Calculated properties

GFN1-xTB (tight binding) run on Si (silicon) (space group C2/m) finished: volume = 22.9 Å³ per atom [experiment: Si (Fd-3m): volume = 20.02 Å³/atom (diffraction)]
GFN1-xTB (tight binding) run on ZB indium arsenide finished: volume = 28.2 Å³ per atom [experiment: volume = 27.79 Å³/atom (diffraction)]
GFN1-xTB (tight binding) run on In5ScN6 (space group Cm) finished: volume = 14.5 Å³ per atom
PET-OMat-S+D3(BJ) (machine-learned potential) run on Bi2Al4O9 (space group Pbam), -1.5% biaxial strain in the (001) plane finished: volume = 11.7 Å³ per atom [experiment: unstrained Bi2Al4O9 (Pbam): volume = 11.91 Å³/atom (300 K, diffraction)]
r²SCAN run on MgLaAlO4 (space group I4mm) finished: volume = 12.0 Å³ per atom
SevenNet-0 (machine-learned potential) run on FeNiSi2 (space group P2_1), +1% uniaxial strain along [100] finished: volume = 11.3 Å³ per atom
PBEsol run on TiWSi4 (space group Amm2) finished: volume = 13.8 Å³ per atom
PBE run on YPbPS (space group P4/mmm), -1.2% biaxial strain in the (001) plane finished: volume = 24.1 Å³ per atom
PW91 run on FePtNi (space group P3m1), -1% biaxial strain in the (0001) plane finished: volume = 13.0 Å³ per atom
vdW-DF-cx run on rock-salt boron nitride finished: volume = 5.4 Å³ per atom [experiment: BN (F-43m): volume = 5.91 Å³/atom (diffraction)]
PBE run on ZrTa2W3C6 (space group Cm), +0.8% uniaxial strain along [010] finished: volume = 11.2 Å³ per atom
PBE run on SrCo2As2 (space group I4/mmm) finished: volume = 18.4 Å³ per atom
PBE run on La2Ir2Ga3Sb3 (space group Cm), +2% biaxial strain in the (001) plane finished: volume = 23.8 Å³ per atom
GFN1-xTB (tight binding) run on ordered Zr0.25Ti0.75O2 (space group C2/m) finished: volume = 9.8 Å³ per atom
PBE run on orthorhombic zinc silicon nitride, +1% biaxial strain in the (010) plane finished: volume = 10.7 Å³ per atom
PBE+rVV10L run on Ru3Co (space group Imm2), +1.5% uniaxial strain along [010] finished: volume = 12.9 Å³ per atom
SevenNet-l3i5 (machine-learned potential) run on BaSrHfZrO6 (space group F-43m) finished: volume = 14.8 Å³ per atom
MACE-MPA-0 (machine-learned potential) run on La3Pt3As4 (space group I-43d) finished: volume = 23.0 Å³ per atom
optB88-vdW run on PbTaO3 (space group Pm-3m), at 20 GPa finished: volume = 12.5 Å³ per atom
PBEsol run on ordered CdS0.5Se0.5 (space group P3m1) finished: volume = 26.3 Å³ per atom
CHGNet 0.3.0 (machine-learned potential) run on Ti4H5 (space group P-42m) finished: volume = 9.1 Å³ per atom
r²SCAN run on HfGeSi2Te8 (space group P3m1) finished: volume = 66.1 Å³ per atom
EAM (force field) run on Co5PdNi4 (space group P3m1), -0.75% biaxial strain in the (0001) plane finished: volume = 11.4 Å³ per atom
rev-vdW-DF2 run on anti-Ruddlesden-Popper Ca4P2O, +0.75% biaxial strain in the (110) plane finished: volume = 21.9 Å³ per atom